Simulation summary

- monoclinic Mn16O31Se in Cm: HSE06 (remark: the magnetic order is undecided) magnetic moment per atom 0.12 μ_B/atom
- Sc5GeTe5 in C2/m: r2SCAN+rVV10 calculated band gap 0.00 eV
- tetragonal ScZrSb in I4/mmm: r2SCAN magnetic moment per atom 0.00 μ_B/atom
- TiGeTe4 in Cmc21: r2SCAN+D4 mean atomic volume 28.6 Å^3/atom
- triclinic Ba18Sr35ZnO54 in P1: HSE06 calculated band gap 4.14 eV
- tetragonal BaSr2Ca2F10 in I4/mmm: a hybrid's calculation of manganese's light (HSE06 ΔSCF on r2SCAN+U's structure, scaled to measurement) Mn²⁺ emission energy 2.282 eV
- orthorhombic CaSn2O3 in Pnma, (010) facet: r2SCAN+rVV10 surface energy σ 0.21 J m-2
- orthorhombic ordered MgSe0.75S0.25 in Pmm2: r2SCAN+rVV10 shear elastic modulus 18 GPa, E 49 GPa
- tetragonal Ba3Bi2O6 in I4/mmm, (101) facet: r2SCAN ionisation energy 2.94 eV
- orthorhombic Nb5Bi in Cmmm: r2SCAN E_form 0.02 eV/atom
- tetragonal BaHfN2 in P4/nmm, gap: HSE06, wavelength: 589, thickness: 500: r2SCAN+rVV10 calculated EP at the smallest direct gap 2.20 eV
- orthorhombic Mg2Pd3Au in Cmmm: r2SCAN E_form -0.61 eV/atom